Compound; Symmetry; Case; Method; Remark; Result; lab value
NbSTe; P-6m2; -; rVV10; -; density of states within about 0.2 eV of the Fermi energy 1.222 states/eV per atom; -
Ga₅P₂As₂Sb; Imm2; -; PBEsol; -; compression modulus 70 GPa; -
RbBSe₃; P2₁/c; under biaxial strain of +0.8% in the (100) plane; r2SCAN+D3(BJ); -; orientationally averaged effective hole mass (harmonic average) 1.264 m_e; -
cesium auride; Pm-3m; uniaxial strain ε = -1.5% along [111]; optB88-vdW; -; effective mass of electrons 0.22 m_e; -
TaMoS₄; Pm; -; r2SCAN+rVV10; doubtful: it includes the strain energy of another functional's geometry; E_f -1.14 eV per atom; -
GeSe; P63mc; -; HSE06; -; calculated direct gap Eg,dir 1.389 eV; GeSe (Pnma): smallest direct gap = 1.15 eV (single crystal, room-temperature absorption)
YMnAl; P4/nmm; -; PET-OMat-S (machine-learned potential); -; "polycrystalline shear modulus in the Voigt-Reuss-Hill approximation 29.91 GPa; isotropic Young's modulus in the Voigt–Reuss–Hill (VRH) scheme 77.41 GPa; c11 105.9 GPa; c12 31.22 GPa; c13 48.44 GPa; c33 96.04 GPa"; -
Rb₂Bi₂Fe₂O₇; P-3m1; -; PBE+U; -; "lattice parameter a 6.075 Å; c 8.713 Å"; -